Task: estimate the r²SCAN+D3(BJ)-ATM result for a 2D sheet of CuF12V2 (P-1, No. 2) (1 layer).
Answer: E_vac − E_VBM 8.25 eV

Task: estimate the LDA result for a (010)-oriented surface of ordered PbS0.75Se0.25 (P2_1/m, No. 11) (10.5 Å film).
Answer: E_vac − E_VBM 4.84 eV

Task: estimate the PBEsol result for the (11-20) surface of Cs4KH5 (R-3m) (4.3 Å film).
Answer: E_vac − E_VBM 3.15 eV

Q: What does r²SCAN give for a (001)-oriented surface of O4SrTe (C2/c, No. 15) (6.2 Å film)?
A: The E_vac − E_VBM is 6.40 eV.

Task: estimate the HSE06 result for a (101)-oriented surface of Ga2PoSe4 (I4/m, No. 87) (9.7 Å film).
Answer: E_vac − E_VBM 6.10 eV

Q: What does r²SCAN give for S substituting for F in a sheet of AcFBrI (1 in 9) (remark: doubtful)?
A: The E_vac − E_VBM is 6.72 eV.

Task: estimate the HISS result for a (11-20)-oriented surface of Pb2SSnTe2 (P3m1, No. 156) (4.4 Å film).
Answer: E_vac − E_VBM 5.32 eV

Q: What does BLYP give for the (11-20) surface of Pb2CdSeTe2 (P3m1) (8.7 Å film)?
A: The E_vac − E_VBM is 4.59 eV.

Task: estimate the LDA result for a 2D sheet of PtSe4Zr (C2/m, No. 12) (2 layers).
Answer: E_vac − E_VBM 5.47 eV

Task: estimate the r²SCAN+D3(BJ) result for a 2D sheet of Hf2Se8TiZr (P2/m, No. 10) (2 layers).
Answer: E_vac − E_VBM 5.74 eV

Task: estimate the r²SCAN result for the (11-20) surface of CdHg2ZnS4 (P3m1) (6.1 Å film).
Answer: E_vac − E_VBM 6.12 eV

Q: What does HSE06 give for a (010)-oriented surface of BaCl4Pd (Pbcn, No. 60) (18.6 Å film)?
A: The E_vac − E_VBM is 6.93 eV.

Task: estimate the HSE06 result for a (110)-oriented surface of HfN2Zn (I-42d, No. 122) (5.0 Å film).
Answer: E_vac − E_VBM 4.33 eV

Task: estimate the r²SCAN+D4 result for a (100)-oriented surface of ordered Cd0.2Zn0.8O (I-4, No. 82) (3.7 Å film).
Answer: E_vac − E_VBM 6.44 eV

Task: estimate the r²SCAN+D3(BJ)-ATM result for a 2D sheet of Se2Zr (R-3m, No. 166) (1 layer).
Answer: E_vac − E_VBM 5.98 eV
In experiments on Se2Zr (P-3m1), the ionisation energy is 6.12 eV (single crystal, (001) face, photoemission).

Task: estimate the PBEsol result for a (100)-oriented surface of AuCs3Ge4 (Pmmn, No. 59) (14.2 Å film).
Answer: E_vac − E_VBM 2.67 eV